At the vdW-DF-cx level, Sn7SSe3Te3 [Cm] (remark: doubtful: it includes the strain energy of another functional's geometry) shows a formation energy of -0.43 eV atom⁻¹. At the GGA-PBE level, Ge5Si9 [R3m] shows a formation energy of 0.02 eV atom⁻¹. According to GGA-PBE, tetragonal Pb2ZrSnO6 [#107] (remark: doubtful: it includes the strain energy of another functional's geometry) has a formation energy of -2.02 eV atom⁻¹. At the SevenNet-l3i5 (machine-learned potential) level, monoclinic NaAgH2O2 [#6] shows a formation energy of -0.85 eV atom⁻¹. At the GGA-PBE level, monoclinic Y2AlN3 [#12] shows a formation energy of -1.24 eV atom⁻¹. According to LDA, rhombohedral GaAlAsSb [#160] (remark: doubtful: it includes the strain energy of another functional's geometry) has a formation energy of -0.24 eV atom⁻¹. According to MACE-MPA-0 (machine-learned potential), hexagonal InVP2Cl2 [#187] (remark: doubtful: it includes the strain energy of another functional's geometry) has a formation energy of -0.45 eV atom⁻¹. At the GGA-PBE level, rhombohedral AgAsO3 [#160] (remark: doubtful: it relaxed to a cell whose proportions differ from the given one's by over 8%) shows a formation energy of -0.40 eV atom⁻¹. At the PBE+D3(BJ) level, rhombohedral InBAsBi [#160] shows a formation energy of 0.14 eV atom⁻¹. At the GGA-PBE level, monoclinic In3Ga3As5Sb [#8] shows a formation energy of -0.25 eV atom⁻¹. According to GGA-PBEsol, trigonal HfTaNb2N4 [#156] has a formation energy of -1.42 eV atom⁻¹. According to revTPSS, Cd2AsI [P-6m2] (remark: doubtful: it includes the strain energy of another functional's geometry) has a formation energy of -0.13 eV atom⁻¹. At the LDA level, trigonal CsKSnF6 [#156] shows a formation energy of -2.89 eV atom⁻¹. According to MACE-MPA-0 (machine-learned potential), trigonal In5Al3N8 [#156] has a formation energy of -0.43 eV atom⁻¹. According to r²SCAN, orthorhombic W2IrNi [#47] has a formation energy of -0.09 eV atom⁻¹. According to r2SCAN+D3(BJ), a 2D sheet of In2Sb2STe5 (remark: doubtful: it includes the strain energy of another functional's geometry) has a formation energy of -0.23 eV atom⁻¹. According to r²SCAN, Cs2ZrF4Br2 [P4/mmm] has a formation energy of -2.72 eV atom⁻¹. When YAlO3 (perovskite, Pnma) is measured, the formation enthalpy is -1813.4 kJ/mol (298 K). At the SCAN level, monoclinic yttrium monoaluminate (YAlO3) [#8] (remark: doubtful: it includes the strain energy of another functional's geometry) shows a formation energy of -3.47 eV atom⁻¹. At the PBE+U level, orthorhombic Li2Co2Ge2O7 [#40] shows a formation energy of -1.93 eV atom⁻¹. According to LDA, hexagonal CdIn2SiO6 [#187] (remark: doubtful: it includes the strain energy of another functional's geometry) has a formation energy of -1.84 eV atom⁻¹. According to LDA, tetragonal MgYLuO4 [#107] has a formation energy of -3.42 eV atom⁻¹. In the lab, LiBr (cubic, Fm-3m) shows a formation enthalpy of -350 kJ/mol. At the RPBE level, zinc-blende lithium bromide shows a formation energy of -1.59 eV atom⁻¹. At the GGA-PBEsol level, rhombohedral Ru4Ir3 [#166] shows a formation energy of 0.00 eV atom⁻¹. According to GGA-PBEsol, monoclinic Al4TeSeS2 [#6] has a formation energy of -0.58 eV atom⁻¹. At the SevenNet-l3i5 (machine-learned potential) level, Sc3TiO6 [P-62m] shows a formation energy of -3.23 eV atom⁻¹. According to LDA, BiScO3 [P3m1] has a formation energy of -2.52 eV atom⁻¹. At the GGA-PBEsol level, rhombohedral SrCa2Zr2Nb2O12 [#166] shows a formation energy of -3.11 eV atom⁻¹. According to GGA-PBEsol, monoclinic Ga4TeSeS2 [#6] has a formation energy of -0.44 eV atom⁻¹. According to GGA-PBEsol, tetragonal ScPb2NbO6 [#123] has a formation energy of -2.32 eV atom⁻¹. When RuO2 (P42/mnm) is measured, the formation enthalpy is -305.1 kJ/mol, or -1.054 eV/atom (298 K, Kubaschewski thermochemical tables). At the vdW-DF-C09 level, cubic ruthenia (RuO2) [#205] shows a formation energy of -1.39 eV atom⁻¹. According to PBE+D3(BJ), monoclinic NbMoS4 [#6] has a formation energy of -1.10 eV atom⁻¹. At the PET-OMAD-S (machine-learned potential) level, orthorhombic CSi2 [#74] shows a formation energy of 0.39 eV atom⁻¹.